* ZrSnSe<sub>3</sub> (space group Pnma), start: r²SCAN: GW (G0W0@r2SCAN) computed energy gap 1.43 eV [measured: band gap = 1.07 eV (orthorhombic needle-like phase, powder, diffuse reflectance)]
* Pb<sub>2</sub>PtI<sub>6</sub> (space group P2<sub>1</sub>/c): r2SCAN+rVV10 crystallographic density D<sub>x</sub> 6.90 g cm⁻³, ΔE vs. competing phases 53 meV per atom, atomization energy per atom 2.83 eV atom⁻¹